Calculations on In2N7Sc5 in #12 with DFT-PBEsol yield a lattice constant a of 13.97 Å, a lattice constant b of 3.212 Å, a lattice constant c of 7.802 Å, a density of 5.650 g/cm³, a mean distance to the nearest neighbour of 2.232 Å and a β of the conventional cell of 111.9 °.
With hybrid DFT (HSE06), we obtain for CMgSeSn in #160 a calculated smallest direct gap of 0.196 eV.
Calculations on Sr2YTaF12 in C222 with PET-MAD-S 1.6 (machine-learned potential) yield an energy of formation of -4.07 eV per atom.
Calculations on C5Ge2Si5 in #8 (8 GPa) with GFN1-xTB (tight binding) (remark: doubtful: it relaxed to a cell whose proportions differ from the given one's by over 8%) yield a volume of 13.1 Å³ per atom.
With DFT-PBEsol, we obtain for InN in #187 a density of states within about 0.2 eV of the Fermi level of 0.197 states/eV per atom, a mean Fermi velocity of 3.876 10⁵ m/s and an energy relative to the wurtzite structure of 538.1 meV/atom.
With MACE-MPA-0 (machine-learned potential), we obtain for O5SiW in #107 (9 GPa) a volume of 14.4 Å³ per atom.
With DFT (LDA), we obtain for AsMn2 in #129 a density of states within about 0.2 eV of the Fermi level of 0.538 states/eV per atom, a spin polarisation near the Fermi level of -47.07 % and a largest spin moment on one atom of 3.102 μB. Experiment gives it an ordered moment of 3.5 μB (for Mn, neutron powder diffraction).
Calculations on Ta in #229 (4 GPa) with DFT-PBE yield a density of states within about 0.2 eV of the Fermi level of 1.303 states/eV per atom and a mean Fermi velocity of 6.099 10⁵ m/s.
Calculations on ordered AlP0.8As0.2 in #160 with PET-MAD-S 1.6+D3(BJ) (machine-learned potential) yield a shear modulus (Hill average) of 46.54 GPa, a Young's modulus (Hill average) of 116.8 GPa, an elastic constant C11 of 150.8 GPa, an elastic constant C12 of 48.86 GPa, an elastic constant C13 of 38.74 GPa and an elastic constant C33 of 161.8 GPa.
With PBE+U, we obtain for Ca2In2NiO6 in #139 a largest spin moment on one atom of 1.580 μB.
Calculations on AgAlSSe in #24 (-3% (001) biaxial strain) with PBEsol+D3 yield an energy relative to the unstrained cell of 6.500 meV/atom and a mean in-plane stress, positive in tension of -1.653 GPa.
Calculations on ordered PdGe0.5Si0.5 in #31 (uniaxially strained by +1.5% along [001]) with DFT-PBE yield a volume of 15.9 Å³ per atom.
With DFT-PBEsol, we obtain for LaNbO8Si2 in #119 (+0.8% (100) biaxial strain) (remark: doubtful: the k-points may have missed a band edge, or a crossing of bands) a mean electron mass of 2.59 electron masses.
Calculations on LaI3 in P63/m with revPBE+D3 yield a calculated band gap of 2.27 eV. When LaI3 (Cmcm) is measured, the band gap is 3.3 eV.
With DFT-PBEsol, we obtain for ordered Ge0.625Sn0.375 in #6 a density of 5.524 g/cm³, a mean distance to the nearest neighbour of 2.554 Å, a lattice constant a of 6.971 Å, a lattice constant b of 4.230 Å, a lattice constant c of 7.333 Å and a β of the conventional cell of 90.01 °.
Calculations on MoSe2 in #160 (keeping the MoS2 lattice) with rev-vdW-DF2 yield a lowest optical phonon at the zone centre (negative if imaginary) of 177.2 cm⁻¹.
With RPBE, we obtain for CoAgCu in P3m1 (remark: not the ground state) a net moment of 0.55 μB per atom.
Calculations on InN6Sc4Y in #12 (+2.4% (001) biaxial strain) with WC yield a calculated band gap of 0.64 eV.
Calculations on cubic PbTiO3 in Pm-3m with GW (G₀W₀@PBE) yield a calculated smallest direct gap of 3.050 eV.
With DFT (LDA), we obtain for Ba2OS in #166 (-1% (0001) biaxial strain) an energy relative to the unstrained cell of 1.721 meV/atom and a mean in-plane stress, positive in tension of -1.020 GPa.
Calculations on O4SnTe in #62 with MACE-MPA-0 (machine-learned potential) yield an energy of formation of -1.12 eV per atom.
With PET-OMAD-S+D3(BJ) (machine-learned potential), we obtain for Zr3N2O3 in Cmc21 (-0.75% biaxial strain in the (001) plane) an energy relative to the unstrained cell of 1.876 meV/atom and a mean in-plane stress, positive in tension of -2.845 GPa.
Calculations on ordered Mg0.25Zn0.75O in #156 with DFT-PBE yield a volume of 12.3 Å³ per atom.
With DFT-PBE, we obtain for Ba2PbTiO6 in Fm-3m (remark: doubtful: it includes the strain energy of another functional's geometry) an energy of formation of -2.35 eV per atom.
Calculations on Al5Rh2Ru3 in #123 (+2% (100) biaxial strain) with DFT-PBEsol yield a volume of 13.5 Å³ per atom.
Calculations on Ni2PAsSe6 in Cm (-3.6% biaxial strain in the (001) plane) with DFT (LDA) yield a density of states within about 0.2 eV of the Fermi level of 0.645 states/eV per atom, an energy relative to the unstrained cell of 27.17 meV/atom and a mean in-plane stress, positive in tension of -6.363 GPa.
With DFT (r2SCAN), we obtain for ordered Zr0.5Ti0.5Se2 in #115 (0.5 GPa) a calculated band gap of 0.22 eV.
Calculations on Al2Cd2Li in #129 with PET-OMAD-S (machine-learned potential) yield an elastic constant C11 of 34.12 GPa, an elastic constant C12 of 64.61 GPa, an elastic constant C13 of 37.22 GPa, an elastic constant C33 of 111.5 GPa and an elastic constant C44 of 16.88 GPa.
Calculations on BiNb6Sb in #200 (shear strain of +4.5% between the [001] and [110] directions) with PET-MAD-S 1.6 (machine-learned potential) yield an energy relative to the unstrained cell of 8.422 meV/atom and a shear stress of 3.198 GPa.
Calculations on CaGa2S4 in #66 (uniaxially strained by -0.75% along [100]) with PET-OMAD-S (machine-learned potential) yield a volume of 21.3 Å³ per atom. Measurements on unstrained CaGa2S4 (P21/c) find a volume of 22.55 Å³/atom (270 K, diffraction).
With DFT-PBEsol, we obtain for NiPd3Pt2Si3 in #6 a volume of 13.6 Å³ per atom.
Calculations on AsF6Li in #148 with MACE-MPA-0 (machine-learned potential) yield a volume of 13.4 Å³ per atom.